DFT results

VNO2F6 (space group Cmmm), at 2 GPa | vdW-DF2 (remark: without LO-TO splitting) | maximum zone-center phonon frequency (no LO-TO splitting): 2192 cm^-1
tetragonal BaSrMg₂ (space group P4/mmm, tetragonal) | MACE-MPA-0 (machine-learned potential) (remark: without LO-TO splitting) | maximum zone-center phonon frequency (no LO-TO splitting): 156 cm^-1
cubic AlNbO₄ (space group F4̄3m, cubic) | PBEsol (remark: without LO-TO splitting) | maximum zone-center phonon frequency (no LO-TO splitting): 1030 cm^-1
2H-VTe2 (space group P63/mmc) | LDA (remark: without LO-TO splitting) | maximum zone-center phonon frequency (no LO-TO splitting): 296 cm^-1
rhombohedral CdZn₃O₄ (space group R3m, rhombohedral) | PBEsol (remark: without LO-TO splitting) | maximum zone-center phonon frequency (no LO-TO splitting): 566 cm^-1
orthorhombic LaYFe₂Ge₂Si₄ (space group Amm2, orthorhombic), using the LaYRu₂Ge₂Si₄ cell parameters | PBEsol (remark: without LO-TO splitting) | maximum zone-center phonon frequency (no LO-TO splitting): 389 cm^-1
tetragonal CdZnGa₆ (space group P4/mmm, tetragonal) | PBEsol (remark: without LO-TO splitting) | maximum zone-center phonon frequency (no LO-TO splitting): 155 cm^-1
monoclinic RaS₂ (space group C2/c, monoclinic), (001) plane strained biaxially by +1.6%, remaining dimensions unchanged | r2SCAN (remark: without LO-TO splitting) | maximum zone-center phonon frequency (no LO-TO splitting): 470 cm^-1
trigonal NaPbIrH₆ (space group P3m1, trigonal) | PBEsol (remark: without LO-TO splitting) | maximum zone-center phonon frequency (no LO-TO splitting): 2019 cm^-1
V3WSi2 (space group Fmm2) | PET-OMAD-S (machine-learned potential) (remark: without LO-TO splitting) | maximum zone-center phonon frequency (no LO-TO splitting): 521 cm^-1
rhombohedral SnS₂ (space group R3̄m, rhombohedral), using the ZrS₂ cell parameters | optB88-vdW (remark: without LO-TO splitting) | maximum zone-center phonon frequency (no LO-TO splitting): 333 cm^-1; vs expt.: unstrained SnS2 (P-3m1): highest zone-centre phonon 339 cm⁻¹ (single crystal, room-temperature far-infrared reflectivity)
cubic IrCo₇ (space group Fm3̄m, cubic) | HSE06 (remark: without LO-TO splitting) | maximum zone-center phonon frequency (no LO-TO splitting): 301 cm^-1
orthorhombic HfIrCu (space group Cmcm, orthorhombic), ε_biax = -1.6% in the (010) plane | PBEsol (remark: without LO-TO splitting) | maximum zone-center phonon frequency (no LO-TO splitting): 260 cm^-1
delta-AuSn (space group P63/mmc), -0.5% uniaxial strain along [11-20] | PBEsol (remark: doubtful: the k-mesh, or the interpolation on it, may be too coarse; without LO-TO splitting) | maximum zone-center phonon frequency (no LO-TO splitting): 162 cm^-1
RhAsTe (space group Pmn21) | PET-OMAD-S (machine-learned potential) (remark: without LO-TO splitting) | maximum zone-center phonon frequency (no LO-TO splitting): 250 cm^-1
LiIrSe2 (space group R-3m), on the lattice of LiIrS2 | BEEF-vdW (remark: doubtful: the result may have an error that comes from the set-up or the analysis; without LO-TO splitting) | maximum zone-center phonon frequency (no LO-TO splitting): 308 cm^-1
β-Sn (space group I41/amd), -1% biaxial strain in the (110) plane | HSE06 (remark: without LO-TO splitting) | maximum zone-center phonon frequency (no LO-TO splitting): 130 cm^-1; vs expt.: Sn (β-Sn, I41/amd): highest zone-centre phonon 126.6 cm⁻¹ (Γ5 mode, zero-pressure value of fit to pressure data, Raman spectroscopy)
monoclinic Cu₃Au₂Sn (space group C2/m, monoclinic), ε_biax = -3% in the (010) plane | PBEsol (remark: without LO-TO splitting) | maximum zone-center phonon frequency (no LO-TO splitting): 192 cm^-1
orthorhombic SnGeSi₂O₈ (space group Immm, orthorhombic) | r2SCAN (remark: without LO-TO splitting) | maximum zone-center phonon frequency (no LO-TO splitting): 913 cm^-1
tetragonal HfTiNb₂Ge₂ (space group I4mm, tetragonal) | HSE06 (remark: without LO-TO splitting) | maximum zone-center phonon frequency (no LO-TO splitting): 306 cm^-1
NbNi3 (space group Pmmn), -2% uniaxial strain along [010] | PBEsol (remark: without LO-TO splitting) | maximum zone-center phonon frequency (no LO-TO splitting): 285 cm^-1
orthorhombic HfWO₄ (space group Cmmm, orthorhombic) | PET-OMat-S (machine-learned potential) (remark: doubtful: it relaxed to a cell whose proportions differ from the given one's by over 8%; without LO-TO splitting) | maximum zone-center phonon frequency (no LO-TO splitting): 738 cm^-1
monoclinic HfZrNiS₄ (space group Cm, monoclinic), ε_biax = +2% in the (001) plane | PET-OMat-S+D3(BJ) (machine-learned potential) (remark: without LO-TO splitting) | maximum zone-center phonon frequency (no LO-TO splitting): 387 cm^-1
tetragonal Zn₂SSe (space group P4̄m2, tetragonal), at 4.5 GPa | MACE-MPA-0 (machine-learned potential) (remark: without LO-TO splitting) | maximum zone-center phonon frequency (no LO-TO splitting): 324 cm^-1